* Cu5PdP2As2 in Fmm2, No. 42: PET-OMAD-S (machine-learned potential) Hill shear modulus 19.39 GPa, isotropic Young's modulus in the Voigt–Reuss–Hill (VRH) scheme 54.51 GPa, maximum zone-centre phonon frequency ω_max of the modelled cell 381.0 1/cm, mixing enthalpy with respect to Pmm2 Cu3PAs and Pmm2 Pd3PAs 32.67 meV atom⁻¹
* Ga3Al3As5P in Cm: SevenNet-l3i5 (machine-learned potential) Hill shear modulus 31.62 GPa, isotropic Young's modulus in the Voigt–Reuss–Hill (VRH) scheme 81.62 GPa, maximum zone-centre phonon frequency ω_max of the modelled cell 400.0 1/cm, mixing enthalpy with respect to P1 GaAlAs2 and P1 GaAlP2 3.422 meV atom⁻¹, Poisson's ratio (Hill) 0.291, estimated Vickers hardness (empirical correlation) 4.774 GPa
* Ni2Au2In3Sn3 in P3m1: MACE-MPA-0 (machine-learned potential) Hill shear modulus 24.34 GPa, isotropic Young's modulus in the Voigt–Reuss–Hill (VRH) scheme 65.46 GPa, single-crystal elastic constant C11 96.56 GPa, single-crystal elastic constant C12 57.06 GPa, single-crystal elastic constant C13 52.93 GPa, single-crystal elastic constant C33 113.7 GPa
* Cu5AuSn2 in Amm2: PET-OMAD-S (machine-learned potential) Hill shear modulus 31.78 GPa, isotropic Young's modulus in the Voigt–Reuss–Hill (VRH) scheme 87.07 GPa, Poisson's ratio (Hill) 0.370
* Hg3Zn3TeS2Se3 in P31m: Stillinger-Weber (force field) Hill shear modulus 26.34 GPa, isotropic Young's modulus in the Voigt–Reuss–Hill (VRH) scheme 69.79 GPa, maximum zone-centre phonon frequency ω_max of the modelled cell 405.6 1/cm, mixing enthalpy with respect to P3m1 HgZnSSe and P3m1 HgZnTeSe 0.163 meV atom⁻¹, Poisson's ratio (Hill) 0.325, polycrystalline P-wave velocity 3.886 km/s
* Sn2SiGeO8 in Pm: SevenNet-0 (machine-learned potential) Hill shear modulus 102.6 GPa, isotropic Young's modulus in the Voigt–Reuss–Hill (VRH) scheme 265.1 GPa, maximum zone-centre phonon frequency ω_max of the modelled cell 813.5 1/cm, mixing enthalpy with respect to Pmn21 SnSiO4 and Pmn21 SnGeO4 1.995 meV atom⁻¹
* InGaAl2P2N2 in Pm, No. 6: MACE-MPA-0 (machine-learned potential) Hill shear modulus 39.06 GPa, isotropic Young's modulus in the Voigt–Reuss–Hill (VRH) scheme 104.0 GPa, maximum zone-centre phonon frequency ω_max of the modelled cell 526.6 1/cm, mixing enthalpy with respect to Pm InGaAl2N4 and Pm InGaAl2P4 157.2 meV atom⁻¹, Poisson's ratio (Hill) 0.331, estimated Vickers hardness (empirical correlation) 5.898 GPa
* zincblende gallium(III) phosphide: GGA-PBEsol Hill shear modulus 53.18 GPa, isotropic Young's modulus in the Voigt–Reuss–Hill (VRH) scheme 131.9 GPa, single-crystal elastic constant C11 134.3 GPa, single-crystal elastic constant C12 59.98 GPa, single-crystal elastic constant C44 67.62 GPa, Poisson's ratio (Hill) 0.240 [measured: shear modulus = 56.5 GPa, Young's modulus = 139 GPa (polycrystal, 298 K), C11 = 140.5 GPa (cubic), C12 = 62 GPa (zincblende, 300 K), C44 = 71.2 GPa, Poisson's ratio = 0.307 (zincblende)]
* Rb2CdHgF6 in Fm-3m: GGA-PBE Hill shear modulus 17.07 GPa, isotropic Young's modulus in the Voigt–Reuss–Hill (VRH) scheme 46.19 GPa, maximum zone-centre phonon frequency ω_max of the modelled cell 452.9 1/cm, Poisson's ratio (Hill) 0.353, polycrystalline P-wave velocity 3.796 km/s, S-wave velocity of the polycrystalline material 1.808 km/s
* ZnCd3S3Se in Cm, No. 8: PET-OMAD-S (machine-learned potential) Hill shear modulus 18.76 GPa, isotropic Young's modulus in the Voigt–Reuss–Hill (VRH) scheme 50.98 GPa, maximum zone-centre phonon frequency ω_max of the modelled cell 298.0 1/cm, mixing enthalpy with respect to Cm Zn4S3Se and Cm Cd4S3Se 13.85 meV atom⁻¹
* SrCa3Pb12 in Im-3m, No. 229: PET-OMAD-S (machine-learned potential) Hill shear modulus 14.96 GPa, isotropic Young's modulus in the Voigt–Reuss–Hill (VRH) scheme 39.81 GPa, maximum zone-centre phonon frequency ω_max of the modelled cell 141.3 1/cm, mixing enthalpy with respect to Pm-3m SrPb3 and Pm-3m CaPb3 -0.268 meV atom⁻¹, Poisson's ratio (Hill) 0.331, polycrystalline P-wave velocity 2.481 km/s
* rocksalt barium sulphide in Fm-3m, No. 225: PET-OMat-S (machine-learned potential) Hill shear modulus 24.15 GPa, isotropic Young's modulus in the Voigt–Reuss–Hill (VRH) scheme 60.67 GPa, single-crystal elastic constant C11 89.73 GPa, single-crystal elastic constant C12 17.39 GPa, single-crystal elastic constant C44 18.32 GPa, Poisson's ratio (Hill) 0.256
* HfNb3O8 in Pmmm, No. 47: PET-OMat-S (machine-learned potential) Hill shear modulus 94.32 GPa, isotropic Young's modulus in the Voigt–Reuss–Hill (VRH) scheme 247.0 GPa, maximum zone-centre phonon frequency ω_max of the modelled cell 751.8 1/cm, Poisson's ratio (Hill) 0.309, polycrystalline P-wave velocity 7.251 km/s, S-wave velocity of the polycrystalline material 3.808 km/s
* Sn2PbSiGe4 in Pm, No. 6: PET-MAD-S 1.6 (machine-learned potential) Hill shear modulus 28.96 GPa, isotropic Young's modulus in the Voigt–Reuss–Hill (VRH) scheme 73.51 GPa, maximum zone-centre phonon frequency ω_max of the modelled cell 342.7 1/cm, mixing enthalpy with respect to Pm SnSiGe2 and Pm SnPbGe2 35.84 meV atom⁻¹, Poisson's ratio (Hill) 0.269, polycrystalline P-wave velocity 4.011 km/s
* MgSiO3 (magnesium metasilicate) in C2/m, No. 12: GGA-PBEsol Hill shear modulus 69.46 GPa, isotropic Young's modulus in the Voigt–Reuss–Hill (VRH) scheme 183.6 GPa [measured: MgSiO3 (perovskite, Pnma): shear modulus = 184 GPa (isotropic aggregate value); MgSiO3 (phase not stated): Young's modulus = 90 GPa (ceramic)]
* InGa2Al2P5 in Cm, No. 8: MACE-MPA-0 (machine-learned potential) Hill shear modulus 40.60 GPa, isotropic Young's modulus in the Voigt–Reuss–Hill (VRH) scheme 105.0 GPa, maximum zone-centre phonon frequency ω_max of the modelled cell 418.5 1/cm, Poisson's ratio (Hill) 0.294, estimated Vickers hardness (empirical correlation) 6.131 GPa, polycrystalline P-wave velocity 6.292 km/s
* Al3InGa2P3As3 in Cm, No. 8: GFN1-xTB (tight binding) Hill shear modulus 28.62 GPa, isotropic Young's modulus in the Voigt–Reuss–Hill (VRH) scheme 74.47 GPa, maximum zone-centre phonon frequency ω_max of the modelled cell 390.7 1/cm, mixing enthalpy with respect to R3m AlGaPAs and R3m AlInPAs -41.91 meV atom⁻¹, Poisson's ratio (Hill) 0.301, estimated Vickers hardness (empirical correlation) 4.322 GPa
* BaAgNiP2 in I-4m2: MACE-MPA-0 (machine-learned potential) (remark: doubtful: it relaxed to a cell whose proportions differ from the given one's by over 8%) Hill shear modulus 24.56 GPa, isotropic Young's modulus in the Voigt–Reuss–Hill (VRH) scheme 65.25 GPa, single-crystal elastic constant C11 115.9 GPa, single-crystal elastic constant C12 34.23 GPa, single-crystal elastic constant C13 49.95 GPa, single-crystal elastic constant C33 76.20 GPa
* InGaSb2 in P3m1, No. 156: GGA-PBEsol (remark: doubtful) Hill shear modulus 23.98 GPa, isotropic Young's modulus in the Voigt–Reuss–Hill (VRH) scheme 61.27 GPa, single-crystal elastic constant C11 79.67 GPa, single-crystal elastic constant C12 31.05 GPa, single-crystal elastic constant C13 23.57 GPa, single-crystal elastic constant C33 98.23 GPa
* Na2TaNbO6 in R3, No. 146: GGA-PBE Hill shear modulus 55.39 GPa, isotropic Young's modulus in the Voigt–Reuss–Hill (VRH) scheme 142.6 GPa, single-crystal elastic constant C11 208.6 GPa, single-crystal elastic constant C12 68.34 GPa, single-crystal elastic constant C13 64.41 GPa, single-crystal elastic constant C33 196.3 GPa
* BiSb3Se2Te4 in Cm, No. 8: MACE-MPA-0+D3(BJ) (machine-learned potential) Hill shear modulus 17.81 GPa, isotropic Young's modulus in the Voigt–Reuss–Hill (VRH) scheme 45.44 GPa, Poisson's ratio (Hill) 0.276
* Nb2AsP in Imm2, No. 44: PET-OMat-S (machine-learned potential) Hill shear modulus 95.29 GPa, isotropic Young's modulus in the Voigt–Reuss–Hill (VRH) scheme 241.2 GPa
* Zn3CdSe4 in I-42m, No. 121: PBE+D3(BJ) Hill shear modulus 18.18 GPa, isotropic Young's modulus in the Voigt–Reuss–Hill (VRH) scheme 45.26 GPa
* zincblende mercuric selenide: Stillinger-Weber (force field) Hill shear modulus 18.81 GPa, isotropic Young's modulus in the Voigt–Reuss–Hill (VRH) scheme 50.32 GPa, single-crystal elastic constant C11 70.47 GPa, single-crystal elastic constant C12 42.16 GPa, single-crystal elastic constant C44 22.76 GPa, Poisson's ratio (Hill) 0.337 [measured: shear modulus = 14.8 GPa (isotropic average of measured elastic constants), C11 = 62.2 GPa (zinc blende, 292 K, ultrasound), C12 = 44 GPa (300 K), C44 = 22 GPa (at 300 K, by pulse-echo sound-velocity measurements), Poisson's ratio = 0.361 (isotropic average of measured elastic constants)]
* SnGeSi4 in C222_1, No. 20: PET-OMAD-S (machine-learned potential) Hill shear modulus 40.22 GPa, isotropic Young's modulus in the Voigt–Reuss–Hill (VRH) scheme 101.9 GPa, maximum zone-centre phonon frequency ω_max of the modelled cell 453.6 1/cm, mixing enthalpy with respect to I-4m2 GeSi2 and I-4m2 SnSi2 6.393 meV atom⁻¹, Poisson's ratio (Hill) 0.267, estimated Vickers hardness (empirical correlation) 6.073 GPa
* SnPb3Ge2Si2 in Fmm2: PET-OMAD-S (machine-learned potential) (remark: doubtful: it relaxed to a cell whose proportions differ from the given one's by over 8%) Hill shear modulus 11.35 GPa, isotropic Young's modulus in the Voigt–Reuss–Hill (VRH) scheme 31.41 GPa, maximum zone-centre phonon frequency ω_max of the modelled cell 331.1 1/cm, mixing enthalpy with respect to Pmm2 Sn2GeSi and Pmm2 Pb2GeSi 9.843 meV atom⁻¹
* antifluorite K2Se in Fm-3m: LDA Hill shear modulus 8.87 GPa, isotropic Young's modulus in the Voigt–Reuss–Hill (VRH) scheme 23.38 GPa, single-crystal elastic constant C11 35.42 GPa, single-crystal elastic constant C12 14.27 GPa, single-crystal elastic constant C44 7.88 GPa
* SnGeBi4Se8 in Cm, No. 8: MACE-MPA-0+D3(BJ) (machine-learned potential) Hill shear modulus 15.06 GPa, isotropic Young's modulus in the Voigt–Reuss–Hill (VRH) scheme 40.44 GPa, Poisson's ratio (Hill) 0.343
* Ni2Cu2Al3 in C2/m: MACE-MPA-0 (machine-learned potential) Hill shear modulus 49.48 GPa, isotropic Young's modulus in the Voigt–Reuss–Hill (VRH) scheme 132.1 GPa
* CoPdPtNi in Pm, No. 6: EAM (force field) Hill shear modulus 59.83 GPa, isotropic Young's modulus in the Voigt–Reuss–Hill (VRH) scheme 163.8 GPa, maximum zone-centre phonon frequency ω_max of the modelled cell 259.0 1/cm, mixing enthalpy with respect to Cmmm CoPt2Ni and Cmmm CoPd2Ni 13.41 meV atom⁻¹, Poisson's ratio (Hill) 0.369, polycrystalline P-wave velocity 4.615 km/s
* Ga6P3SbAs2 in C2, No. 5: r²SCAN Hill shear modulus 49.35 GPa, isotropic Young's modulus in the Voigt–Reuss–Hill (VRH) scheme 121.5 GPa, maximum zone-centre phonon frequency ω_max of the modelled cell 353.6 1/cm, mixing enthalpy with respect to P-4m2 Ga2PSb and P-4m2 Ga2PAs 4.936 meV atom⁻¹, Poisson's ratio (Hill) 0.231, estimated Vickers hardness (empirical correlation) 7.452 GPa
* Mg2Zn2CdO5 in Cm, No. 8: MACE-MPA-0 (machine-learned potential) Hill shear modulus 36.05 GPa, isotropic Young's modulus in the Voigt–Reuss–Hill (VRH) scheme 97.31 GPa, maximum zone-centre phonon frequency ω_max of the modelled cell 536.6 1/cm, mixing enthalpy with respect to Cm Mg2Zn3O5 and Cm Mg2Cd3O5 5.500 meV atom⁻¹